Simulation summary

Within GAM, Sr2P in I41/amd is found to have an average volume per atom of 40.9 Å^3/atom.
As measured, SiS2 (Ibam) has a volume of 24.96 Å³/atom (diffraction). Within LDA, orthorhombic SiS2 in Ibam (remark: doubtful: it relaxed to a cell whose proportions differ from the given one's by over 8%) is found to have an average volume per atom of 22.7 Å^3/atom.
Within HSE06, Cd5Sn3Se8 in R-3m is found to have an average volume per atom of 24.6 Å^3/atom.
ilmenite-type ZnGeO3 in R-3 was studied in r2SCAN, where its average volume per atom equals 9.9 Å^3/atom.
HgZnSeTe in R3m was studied in PBEsol, where its average volume per atom equals 28.3 Å^3/atom.
ZrSe2Br2 in C2/m was studied in r2SCAN+D3(BJ), where its average volume per atom equals 27.6 Å^3/atom.
HfZrSnS6 in Cm (+2% (001) biaxial strain) was studied in vdW-DF3-opt1, where its average volume per atom equals 23.0 Å^3/atom.
RbK2H2F in I4/mmm (+1.5% biaxial strain in the (001) plane) was studied in optB88-vdW, where its average volume per atom equals 22.6 Å^3/atom.